Computed values

NiPd3 (Pm-3m) by DFT (PBE) → elastic stiffness constant C12 146.7 GPa, elastic stiffness constant C44 79.33 GPa, highest spin moment of any atom 0.818 μ_B, Voigt-Reuss-Hill Poisson ratio ν_VRH 0.350, polycrystalline longitudinal elastic wave velocity v_l 4.729 km s⁻¹, polycrystalline transverse sound velocity 2.272 km s⁻¹
Hf1 O6 V2 (No. 164) by optB86b-vdW (remark: doubtful: it includes the strain energy of another functional's geometry) → ΔH_f -2.73 eV per atom
AuCu3-type LuGa3 by PET-OMat-S (machine-learned potential) → volume 18.9 Å³ per atom; vs expt.: volume = 18.11 Å³/atom (diffraction)
Cd2SeTe (P-4m2), -1.6% biaxial strain in the (001) plane by bond-order (force field) → volume 30.2 Å³ per atom
α-sodium disulfide (No. 189), at 0.5 GPa by DFT (PBE) → volume 22.5 Å³ per atom; vs expt.: NaS (R-3m) at ambient pressure: volume = 26.23 Å³/atom (diffraction)
tetramanganese nitride (No. 221) by PW91 (remark: doubtful) → total magnetic moment per atom 0.31 Bohr magnetons per atom; vs expt.: saturation moment per atom = 0.192 μB (0 K)
ordered Ga0.25Al0.75P0.5As0.5 (No. 25) by DFT (PBE) → lattice constant a 3.975 Å, lattice parameter b 3.975 Å, unit cell dimension c 11.23 Å, density ρ 3.391 g/cc, mean NN distance 2.418 Å
BiSbTe3 (R3m), +0.75% uniaxial strain along [1-100] by PBE+D4 → volume 33.0 Å³ per atom